First-principles data

ScInN2 [C2/m], S substituting for N (next to 2 In and 4 Sc), 1 in 16 by r2SCAN+D3(BJ)-ATM → theoretical largest energy gap near the Fermi level 1.841 eV, theoretical energy gap between occupied and unoccupied states 0.000 eV
Li₂LuBiS₄(010) surface [C2/m, #12], 3.8 Å thick film by PBEsol → CBM depth below vacuum 2.68 eV
LaRu₂P₂ [I4/mmm, #139], neutral P on the Ru site, 25 atoms per supercell by PBE → average outward movement of the atoms coordinating the defect site 0.103 Å, largest atomic shift in the host crystal 0.622 Å
CaGa₂(101̄0) surface [P6₃/mmc, #194], 15.3 Å thick film by LDA (remark: doubtful: it includes the strain energy of another functional's geometry) → surface energy γ 1.61 J m-2
LiAlS2 [R3m], (11-20) surface, 3.8 Å film by PBE+D4 → VBM depth below vacuum 6.44 eV
yttrium(III) chloride [Pm3̄m, #221] by PET-MAD-S 1.6 (machine-learned potential) → volume 36.6 Å3/atom [experiment: YCl3 (C2/m): volume = 31.05 Å³/atom (diffraction)]
hafnium germanate(100) surface [Cmmm, #65], 13.1 Å thick film by HSE06@PBE → theoretical energy gap 2.93 eV
MgLa₂TiO₆ [P2₁/c, #14] by SevenNet-0 (machine-learned potential) → volume 12.5 Å3/atom [experiment: volume = 12.10 Å³/atom (diffraction)]
ordered ZnTe₀.₅S₀.₂₅Se₀.₂₅ [Amm2, #38] by PET-OMAD-S (machine-learned potential) → volume 24.2 Å3/atom
HfTi₂SnO₈ [P3m1, #156] by PBEsol (remark: doubtful: the cell and its end members may not have kept one structure) → mixing enthalpy with respect to P3m1 HfTi₃O₈ and P3m1 HfSn₃O₈ -15.24 meV/atom
ilmenite-type magnesium metagermanate by LDA → cell parameter a 4.922 Å, c-axis lattice parameter 13.62 Å, mass density 5.054 g/cm^3, average nearest-neighbour interatomic distance 1.891 Å, shortest interatomic distance 1.864 Å [experiment: a = 4.938, c = 13.743 Å (diffraction), density = 4.97 g/cm³ (ilmenite)]
MoIr [R-3m], (10-10) surface, 5.5 Å film by r2SCAN+rVV10 (remark: doubtful: it includes the strain energy of another functional's geometry) → surface energy γ 3.22 J m-2